Task: estimate the r2SCAN+rVV10 result for C26H32N2 (P-1).
Answer: me* 2.50 m₀

Task: estimate the GW (G₀W₀@r2SCAN) result for cubic Sr2NiWO6 (Fm-3m).
Answer: calculated minimum direct band gap 3.67 eV, calculated electronic band gap Eg with SOC included 3.60 eV, quasiparticle residue at the top of the valence band 0.67 and QP weight at the CBM 0.77
As measured, Sr2NiWO6 (I4/m) has a band gap of 3.17 eV (powder, diffuse reflectance).

Q: What does r2SCAN give for Zr4AsN2S (P-6m2)?
A: The magnitude of the N quadrupole coupling constant is 0.031 MHz, the position of the highest-frequency peak in the nitrogen NQR spectrum is 0.023 MHz, the electric field gradient Vzz at S is 2.96 ×10²¹ V/m², the asymmetry parameter of the electric field gradient at S is 0.00, the magnitude of the S quadrupole coupling constant is 4.97 MHz and the position of the highest-frequency peak in the sulfur NQR spectrum is 2.49 MHz.

Task: estimate the HSE06 result for KNa2PS4 (I-42m).
Answer: calculated band gap 3.70 eV

Q: What does r2SCAN give for ZrTaPd14 (P4/mmm)?
A: The interband part of Im ε(ω) at a photon energy of 3 eV is 18 and the interband part of Im ε(ω) at a photon energy of 5 eV is 6.3.

Task: estimate the r2SCAN result for Zr6InGa (Pm-3).
Answer: electric field gradient Vzz at Zr 10.5 ×10²¹ V/m², asymmetry parameter of the electric field gradient at Zr 0.11, magnitude of the Zr quadrupole coupling constant 44.8 MHz, position of the highest-frequency peak in the zirconium NQR spectrum 13.4 MHz, electric field gradient Vzz at In 0.00 ×10²¹ V/m² and electric field gradient Vzz at Ga 0.00 ×10²¹ V/m²

Task: estimate the r2SCAN result for BaAuInGa2 (Imm2).
Answer: Ba 5d partial density of states at the Fermi level per eV per Ba atom 0.45, Au 5d partial density of states at the Fermi level per eV per Au atom 0.086, In 5s partial density of states at the Fermi level per eV per In atom 0.070, In 5p partial density of states at the Fermi level per eV per In atom 0.37, Ga 4s partial density of states at the Fermi level per eV per Ga atom 0.058 and Ga 4p partial density of states at the Fermi level per eV per Ga atom 0.36

Q: What does r2SCAN give for CsCl-type TiRe (remark: metallic, and in good metals electrons carry most of the heat)?
A: The electronic thermal conductivity from the Wiedemann–Franz law at 300 K is 110 W/(m·K), the K/G is 3.04, the compressional wave velocity is 5.17 km s⁻¹, the S-wave velocity VS is 2.47 km s⁻¹, the Debye sound velocity vD is 2.78 km s⁻¹, the Debye temperature is 336 K and the glass limit of κ_lat is 0.93 W/(m·K).

Task: estimate the r2SCAN result for Ba2Pt6ZnSi (R-3m).
Answer: real dielectric function ε1(633 nm) 3.8 and imaginary permittivity ε″ at 633 nm 21

Task: estimate the r2SCAN result for LiMgIrO4 (Imma).
Answer: compression modulus 104 GPa

Task: estimate the r2SCAN with spin–orbit coupling result for NH4ZnBP2O8 (P-1).
Answer: valence-band spin-splitting energy 0.00 meV, coefficient α of the SOC-induced valence-band spin splitting 0.00 eV Å, CB spin splitting 0.00 meV and SOC-induced spin-splitting parameter α (conduction band) 0.00 eV Å

Q: What does r2SCAN+rVV10 give for LiTlGa2Cl8 (R-3)?
A: The mean Bader basin volume V_Bader of Li is 3.8 Å^3, the mean Bader basin volume V_Bader of Tl is 31.9 Å^3, the mean Bader basin volume V_Bader of Ga is 10.8 Å^3 and the mean Bader basin volume V_Bader of Cl is 29.5 Å^3.

Q: What does r2SCAN+rVV10 give for KCaErCl6 (P-31c) (remark: 4f levels left out)?
A: The distance to the convex hull is 16 meV atom⁻¹ and the crystal density is 2.81 g/cm^3.

Task: estimate the r2SCAN result for BaZn3Al2 (Cmcm).
Answer: optical reflectivity R at 450 nm 66 %, optical reflectivity R at 550 nm 67 %, optical reflectivity R at 633 nm 66 % and optical reflectivity R at 650 nm 65 %

Task: estimate the r2SCAN result for V2MoPt (P4/mmm).
Answer: CIELAB lightness L* 82, colour parameter a* 0.00, CIELAB b* (+ yellow, − blue) 3 and CIE 1976 a,b chroma 3

Task: estimate the r2SCAN+rVV10 result for Rb3CaSn2Br9 (P-3m1).
Answer: hole effective mass mh* in the (001) plane 0.59 m₀ and hole effective mass along [001] 0.41 m₀

Task: estimate the r2SCAN result for CaSn4 (Cmcm).
Answer: mean Bader basin volume V_Bader of Ca 15.2 Å^3 and mean Bader basin volume V_Bader of Sn 30.6 Å^3

Q: What does r2SCAN give for LaZn2Ga (P6_3/mmc)?
A: The bandwidth of hyperbolic dispersion is 0.00 eV and the interband ε2 averaged over 800–2500 nm is 40.

Task: estimate the r2SCAN result for C12H16Br2 (P2_1/c).
Answer: non-SOC r2SCAN band gap 2.92 eV

Q: What does r2SCAN+rVV10 give for PaP2S6 (P4_2/m)?
A: The electric field gradient Vzz at P is 1.40 ×10²¹ V/m² and the asymmetry parameter of the electric field gradient at P is 0.04.

Task: estimate the r2SCAN result for the 193Ir Mössbauer spectrum of RhIr2Sn4 (C2/m).
Answer: chemical isomer shift of Ir relative to iridium metal -0.43 mm/s

Task: estimate the r2SCAN result for Ca3P6O6N8 (P-3).
Answer: compression modulus 96 GPa

Q: What does r2SCAN+rVV10 give for RbPaOS2 (P2_1/m)?
A: The heat of formation is -2.30 eV/atom.

Task: estimate the HSE06 result for LaYSbAs (R3m).
Answer: calculated electronic band gap Eg with SOC included 0.00 eV

Q: What does r2SCAN give for K5Na(S2O6)2Cl2 (P4/mnc)?
A: The hole effective mass mh* in the (001) plane is 9.9 m₀ and the hole effective mass along [001] is 33 m₀.

Q: What does r2SCAN give for Ba2AgAu4Si3 (P-4m2)?
A: The Au–Si nearest-neighbor distance is 2.51 Å, the Ag–Au nearest-neighbor distance is 2.71 Å and the Ba–Au nearest-neighbor distance is 3.45 Å.

Q: What does HSE06 with spin–orbit coupling give for Ag2CdGeO4 (I-4)?
A: The me* is 0.28 m₀.

Task: estimate the r2SCAN result for Y8PtIn2 (C2/m).
Answer: interband part of Im ε(ω) at a photon energy of 3 eV 9.4 and interband part of Im ε(ω) at a photon energy of 5 eV 5.5

Q: What does r2SCAN shifted to the HSE06 gap give for FrTl(SeO4)2 (R-3)?
A: The long-wavelength index of refraction is 1.76, the high-frequency dielectric constant is 3.10, the refractive index at a wavelength of 589 nm is 1.80, the optical birefringence (λ → ∞) is 0.012, the birefringence at a wavelength of 589 nm is 0.016 and the Vd is 30.

Task: estimate the r2SCAN+rVV10 result for C6H4N2O2S (P21/c).
Answer: distance to the convex hull 356 meV atom⁻¹, cohesive energy 5.04 eV/atom and crystal density 1.64 g/cm^3

Task: estimate the r2SCAN+U result for SrCr3Ti4O12 (Im-3).
Answer: me* 1.20 m₀

Task: estimate the HSE06 result for HgSnSe (Cmcm).
Answer: calculated band gap 0.00 eV